Computed values

When monoclinic O<sub>5</sub>SiW (110) in Cc is calculated with r2SCAN+rVV10, the surface energy γ is 1.34 J m-2. We ran r2SCAN on tetragonal BrNpO in P4/nmm and found that its volumetric mass density is 8.68 g/cm³, its signed distance to the hull of all other phases (positive above) is -123 meV/atom and its E<sub>coh</sub> is 5.75 eV/atom. We ran PBE on the Ni (100) twist boundary (Σ = 5) containing Bi solute and found that its grain boundary energy is 0.443 J m-2, its solute segregation energy is -1.28 eV per solute, its embrittling potency of the solute is 1.77 eV per solute and its segregation energy of the most weakly bound solute is -1.28 eV. When silicon (dopant: gallium, concentration: 10^20.4 atoms/cm³, growth temperature: 1200 °C) is calculated with r2SCAN, the base-10 logarithm of the hole concentration per cm³ is 20.40, the log₁₀ of the solubility C<sub>sol</sub> in cm⁻³ is 20.51 and the chemical potential excess over saturation is -0.0676 eV. We ran r2SCAN on Ti2CuGa5 in P4/mmm and found that its volume is 14.7 Å3/atom. We ran r2SCAN on orthorhombic Cs<sub>2</sub>NaCaF<sub>5</sub> (cesium sodium calcium fluoride) in Imma and found that its volume is 20.1 Å3/atom. When DyAl2Si2 in P-3m1 is calculated with r2SCAN, the volume is 19.9 Å3/atom. Measurements on it find a volume of 19.93 Å³/atom (diffraction). When HF with trifluoroacetic acid, 120 °C, 20000 Pa is calculated with B3LYP-D3(BJ) (remark: the pressure is the additive's, beside 1,000 Pa of HF), the helper TS energy on nitride is -0.46 eV. When tetragonal OPPa in P4/nmm is calculated with r2SCAN, the incompressibility is 165 GPa. When cubic Laves phase LaRh<sub>2</sub> (111) is calculated with r2SCAN, the surface energy γ is 1.56 J m-2. When hexagonal intermetallic Ti<sub>3</sub>Nb<sub>2</sub>Ga<sub>3</sub> in P6<sub>3</sub>/mcm is calculated with r2SCAN, the volumetric mass density is 6.61 g/cm³, the E<sub>coh</sub> is 4.85 eV/atom and the electronic density of states at the Fermi level N(E<sub>F</sub>) is 0.32 per eV per atom. We ran r2SCAN+rVV10 on ThPtGaGe2 in I4mm and found that its volume is 19.4 Å3/atom. We ran r2SCAN on RaCaSbH in P4/nmm and found that its magnetic moment is 0.00 μB/atom. We ran r2SCAN on monoclinic Cu<sub>2</sub>ZrS<sub>3</sub> (copper zirconium sulfide) in C2/c and found that its E<sub>f</sub> is -0.94 eV/atom. When tetragonal Co<sub>2</sub>PbP<sub>2</sub> (cobalt lead phosphide) in I4/mmm is calculated with r2SCAN, the E<sub>f</sub> is -0.23 eV/atom. When Pd2Au2ZnGa3 in P1 is calculated with r2SCAN, the volume is 15.5 Å3/atom.